| crystal | symmetry | case | experiment | functional | remark | result |
|---|---|---|---|---|---|---|
| hexagonal Mg-In compound Mg5In | P-62m | +1.5% uniaxial strain along [0001], other dimensions held | - | GGA-PBE | doubtful | density of electronic states g(E) within roughly 0.2 eV on either side of the Fermi level 0.466 states/eV per atom |
| trigonal ordered In0.5Ga0.5N | P3m1 | +1.2% biaxial strain in the (0001) plane | - | GFN1-xTB (tight binding) | - | average volume per atom 15.2 A^3/atom |
| calomel (dimercury dichloride) | - | - | highest zone-centre phonon = 270 cm⁻¹ (A1g symmetric Hg-Cl stretch, Raman) | LDA | without LO-TO splitting | ω_max(Γ) 271 cm^-1 |
| Hg2O | Pn-3m | on the lattice of Ag2O | - | PBE+D3(BJ) | - | density of electronic states g(E) within roughly 0.2 eV on either side of the Fermi level 0.387 states/eV per atom |
| cubic lithium metaniobate | Pm-3m | - | LiNbO3 (R3c): volume = 10.62 Å³/atom (293 K, diffraction) | PET-OMat-S (machine-learned potential) | - | average volume per atom 12.7 A^3/atom |
| NbMoSe3S | P3m1 | +1.5% biaxial strain in the (0001) plane | - | PBE+D3(BJ) | - | cell parameter a 3.372 Å; lattice constant c 12.35 Å; density 6.249 g/cm^3; mean NN distance 2.528 Å; shortest S–X distance (X in the first shell) 2.465 Å; longest S–X distance (X = first-shell neighbor) 2.465 Å |
| Mo3ReS8 | Pmm2 | - | - | PET-OMat-S (machine-learned potential) | doubtful: it includes the strain energy of another functional's geometry | formation energy per atom -0.73 eV atom⁻¹ |
| tetragonal chromium titanium nitride (CrTiN2) | P4/mmm | -2% uniaxial strain along [001] | - | GGA-PBE | - | average Poisson strain 0.306 % |
| BaNaAgSnSe4 | C2 | at 4 GPa | - | PBEsol0 | - | theoretical band-gap energy 2.20 eV |
| orthorhombic platinum lead sulfide (PtPb3S4) | Cmmm | - | - | GGA-PBEsol | - | formation energy per atom -0.31 eV atom⁻¹ |
| cubic germanium(II) telluride | F-43m | - | GeTe (R3m): formation enthalpy = -7.8 kcal/mol (298 K) | PET-OMAD-S (machine-learned potential) | - | formation energy per atom 0.24 eV atom⁻¹ |
| hexagonal MoSSe | P63mc | +2.25% biaxial strain in the (0001) plane | - | HSE06@PBE | - | theoretical smallest valence-to-conduction band gap at the same k-point 1.820 eV |